First-principles data

SCAN predicts that wurtzite boron monophosphide (-0.5% (0001) biaxial strain) has an electron effective mass m* of 0.34 mₑ. When unstrained BP (zincblende, F-43m) is measured, the electron mass is 0.67 m_e (300 K).
GGA-PBE gives CaGa2 [R-3m, No. 166] a DOS(EF) of 0.654 states/eV per atom.
Stillinger-Weber (force field) gives wurtzite ZnS [P63mc] (+0.75% biaxial strain in the (10-10) plane) a volume of 19.9 Å^3/atom. Experiment gives unstrained ZnS (P63mc) a volume of 19.81 Å³/atom (diffraction).
GGA-PBE gives Al4SbAs3 [P-43m] (+2.25% biaxial strain in the (001) plane) a strain energy per atom of 7.302 meV atom⁻¹ and an average in-plane stress (σxx + σyy)/2 (tensile > 0) of 2.049 GPa.
HSEsol gives tantalum(V) oxide [Pmm2, No. 25] (uniaxial [010] strain of -2.4%) a calculated minimum direct energy gap of 4.074 eV. As measured, unstrained Ta2O5 (Amm2) has a band gap of 4.0 eV (powder, diffuse reflectance).
DFT-LDA gives Mn2GaAlIn2 [P4mm] (remark: not the ground state; doubtful: the result may owe much to the strain of another method's geometry) a density of states N(E) averaged over approximately EF ± 0.2 eV of 0.714 states/eV per atom, a spin polarization near the Fermi level of -31.13 % and a maximum site-projected spin moment of 3.319 μ_B.
GFN1-xTB (tight binding) gives h-boron nitride [P6_3/mmc, No. 194] (uniaxial [11-20] strain of -2%) an electron effective mass m* of 0.71 mₑ.
GGA-PBE predicts that SrZrO3 [Pm-3m] (at 20 GPa) has a calculated minimum direct energy gap of 3.684 eV.
GGA-PBEsol gives K3ScCl6 [Fm-3m] an E_f of -2.04 eV/atom.
r²SCAN gives NiVMoO7 [P-1, No. 2] a net magnetic moment μ of 0.30 μB/atom.
DFT-LDA gives ilmenite-type manganese metagermanate [R-3, No. 148] (P = 20 GPa) a maximum site-projected spin moment of 4.637 μ_B. In the lab, MnGeO3 (R-3) at ambient pressure shows an ordered moment of 4.6 μB (for Mn, 4.2 K, time-of-flight neutron powder diffraction).
r²SCAN predicts that La3MnO6 [Cmc2_1, No. 36] has a maximum site-projected spin moment of 3.600 μ_B.